When Sn2Sb2Se5 in Cm is calculated with DFT-r2SCAN, the volume is 28.7 Å³ per atom.
When Sr4PbS5 in I4/m is calculated with HISS, the calculated band gap is 3.24 eV.
When CdNiC2O6 in R-3 (-1% biaxial strain in the (0001) plane) is calculated with DFT-HSE06, the lowest optical phonon at the zone centre (negative if imaginary) is 136.9 cm⁻¹.
When CuBS2 in I-42d is calculated with PET-OMat-S (machine-learned potential), the mean lattice thermal conductivity at 300 K is 8.551 W/(m K), the lattice thermal conductivity across the c axis at 300 K is 8.123 W/(m K), the lattice thermal conductivity along the c axis at 300 K is 9.408 W/(m K) and the mean lattice thermal conductivity at 300 K with a single isotope of each element is 8.674 W/(m K).
When CsBeBrCl2 in Cc (+2.4% uniaxial strain along [100]) is calculated with DFT-r2SCAN, the static dielectric constant is 5.2.
When Ti2CSi in Pmn21 is calculated with DFT-PBEsol (remark: without LO-TO splitting), the highest zone-center phonon is 568 cm⁻¹.
When gadolinium pyrosilicate (Gd2Si2O7) in C2/m ((100) in-plane biaxial strain of +1.5%, no out-of-plane cell relaxation) is calculated with MACE-MPA-0 (machine-learned potential), the energy relative to the unstrained cell is 5.382 meV/atom and the mean in-plane stress, positive in tension is 4.070 GPa.
When MgVO3 in Cmcm (+1.6% biaxial strain in the (100) plane, other dimensions held) is calculated with PET-OMat-S (machine-learned potential) (remark: without LO-TO splitting), the highest zone-center phonon is 920 cm⁻¹.
When 4H-tin disulfide (-2.4% axial strain in the [11-20] direction) is calculated with PET-OMat-S+D3(BJ) (machine-learned potential), the energy relative to the unstrained cell is 5.075 meV/atom and the uniaxial stress, positive in tension is -3.013 GPa.
We ran r²SCANh on TlCdRhI6 in P312 and found that its calculated band gap is 1.93 eV.
We ran DFT-r2SCAN on Zr4PdAg in Cmmm (on the lattice of Zr4PdCu) and found that its mean distance to the nearest neighbour is 2.914 Å and its mean distance from the Ag site to its 12 nearest neighbours is 3.021 Å.
When strontium carbide-II is calculated with DFT-r2SCAN, the volume is 19.3 Å³ per atom. Experiment gives SrC2 (C2/c) a volume of 19.25 Å³/atom (diffraction).